First-principles data

When unstrained TeO2 (Pbca) is measured, the volume is 15.36 Å³/atom (diffraction). PET-OMat-S+D3(BJ) (machine-learned potential) predicts that beta-tellurium dioxide (Pbca, orthorhombic) ([001] axis strained uniaxially by -1.6%) has an average volume per atom of 15.1 Å³/atom. r2SCAN+D3(BJ) predicts that Hf2Ti2SnS10 (C2/m) (at 4 GPa) has an average volume per atom of 19.5 Å³/atom. In the lab, Ni3S4 (Fd-3m) shows a volume of 16.05 Å³/atom (diffraction). PET-MAD-S 1.6 (machine-learned potential) predicts that trinickel tetrasulfide (Ni$_{3}$S$_{4}$) (C2/m, monoclinic) has an average volume per atom of 14.4 Å³/atom. r2SCAN meta-GGA predicts that Y3Ni4Ge4 (Immm) has an average volume per atom of 16.7 Å³/atom. HSE06 hybrid DFT predicts that Mg$_{3}$AsCl$_{3}$ (Pm, monoclinic) has an average volume per atom of 29.1 Å³/atom. DFT-LDA gives Zr$_{4}$N$_{3}$ (zirconium nitride) (R3m, rhombohedral) an average volume per atom of 13.2 Å³/atom. r2SCAN meta-GGA gives Sc8In2AlGa (Imm2) (+4.5% biaxial strain in the (100) plane) an average volume per atom of 23.1 Å³/atom. DFT (PBEsol) predicts that LaAu$_{6}$Si$_{2}$ (lanthanum gold silicide) (P4/mmm, tetragonal) (+1.6% (001) biaxial strain) has an average volume per atom of 18.2 Å³/atom. DFT-LDA gives intermetallic CoPtNi$_{6}$ (P$\bar{6}$m2, hexagonal) an average volume per atom of 10.8 Å³/atom. HSE06+D3 predicts that GaAlS$_{3}$ (gallium aluminum sulfide) (Cmc2$_{1}$, orthorhombic) (-0.75% (010) biaxial strain) has an average volume per atom of 19.5 Å³/atom. r2SCAN meta-GGA gives intermetallic Zr$_{3}$Ti$_{3}$Sn$_{2}$ (P$\bar{6}$m2, hexagonal) an average volume per atom of 20.2 Å³/atom. r2SCAN meta-GGA predicts that HgK$_{2}$SiTe$_{4}$ (P4$_{2}$/mcm, tetragonal) (P$\bar{4}$2m ordering, 0% unlike pairs) has an average volume per atom of 32.3 Å³/atom. WC predicts that GaH3 (R-3c) (at 10 GPa) has an average volume per atom of 7.0 Å³/atom. DFT (PBEsol) predicts that Zn$_{4}$P$_{6}$N$_{12}$S (I$\bar{4}$3m, cubic) has an average volume per atom of 11.9 Å³/atom. DFT (PBEsol) predicts that Pt2Al3 (P63/mmc) (at 6 GPa) has an average volume per atom of 16.2 Å³/atom. rev-vdW-DF2 predicts that WReS$_{2}$Se$_{2}$ (Pm, monoclinic) has an average volume per atom of 19.3 Å³/atom. In the lab, unstrained Bi2O3 (P-421c) shows a volume of 16.88 Å³/atom (diffraction). HSE06 hybrid DFT predicts that tetragonal beta-bismuth trioxide ([110] axis strained uniaxially by +1%) has an average volume per atom of 17.8 Å³/atom. HSE06 hybrid DFT predicts that intermetallic LaIr$_{2}$Zn$_{2}$ (I4/mmm, tetragonal) has an average volume per atom of 19.1 Å³/atom. SevenNet-0 (machine-learned potential) predicts that intermetallic Zr$_{2}$PdMn$_{3}$Al$_{2}$ (P3m1, trigonal) (+1.6% (10$\bar{1}$0) biaxial strain) has an average volume per atom of 16.2 Å³/atom. MACE-MPA-0 (machine-learned potential) gives intermetallic BaAu$_{3}$Ga (I4mm, tetragonal) an average volume per atom of 24.4 Å³/atom. r2SCAN meta-GGA predicts that MgCd$_{2}$HgS$_{4}$ (magnesium cadmium mercury sulfide) (I$\bar{4}$2m, tetragonal) ([100] axis strained uniaxially by -0.8%) has an average volume per atom of 24.8 Å³/atom. SevenNet-0 (machine-learned potential) predicts that ZrRh6Al (P4/mmm) (+2% biaxial strain in the (001) plane) has an average volume per atom of 15.0 Å³/atom. Experiment gives C4H10O (P1) at ambient pressure a volume of 7.99 Å³/atom (110 K, diffraction). vdW-DF3-opt1 gives C$_{4}$H$_{10}$O (P1, triclinic) (under 6 GPa) an average volume per atom of 5.8 Å³/atom. r2SCAN meta-GGA gives Sb4Te3 (R-3m) an average volume per atom of 33.2 Å³/atom. PET-MAD-S 1.6+D3(BJ) (machine-learned potential) gives HgGaCl$_{4}$ (mercury gallium chloride) (P$\bar{1}$, triclinic) an average volume per atom of 26.9 Å³/atom. HSE06 hybrid DFT predicts that CsAuSe$_{2}$ (cesium gold selenide) (P4/mbm, tetragonal) (under 2 GPa) has an average volume per atom of 30.6 Å³/atom. When unstrained YCo3 (R-3m) is measured, the volume is 14.77 Å³/atom (diffraction). DFT (PBEsol) gives intermetallic YCo$_{3}$ (R$\bar{3}$m, rhombohedral) ([0001] axis strained uniaxially by +1.6%) an average volume per atom of 14.0 Å³/atom. r2SCAN meta-GGA predicts that SrAl6Zn4 (P-6m2) has an average volume per atom of 17.8 Å³/atom. r2SCAN meta-GGA gives Ba$_{2}$ZnMoO$_{6}$ (barium zinc molybdenum oxide) (Fm$\bar{3}$m, cubic) an average volume per atom of 13.4 Å³/atom. Experiment gives unstrained BiNbO4 (P-1) a volume of 13.55 Å³/atom (diffraction). r2SCAN meta-GGA gives bismuth niobate (BiNbO$_{4}$) (Cmc2$_{1}$, orthorhombic) ([010] axis strained uniaxially by -1%) an average volume per atom of 13.8 Å³/atom. In experiments on CO2 (Pa-3), the volume is 14.82 Å³/atom (150 K, diffraction). r2SCAN+rVV10 gives carbon dioxide (CO$_{2}$) (Cmce, orthorhombic) (remark: doubtful) an average volume per atom of 13.5 Å³/atom. DFT-LDA gives Zr$_{2}$Al$_{2}$TeSe (P4mm, tetragonal) (+2% (110) biaxial strain) an average volume per atom of 21.1 Å³/atom.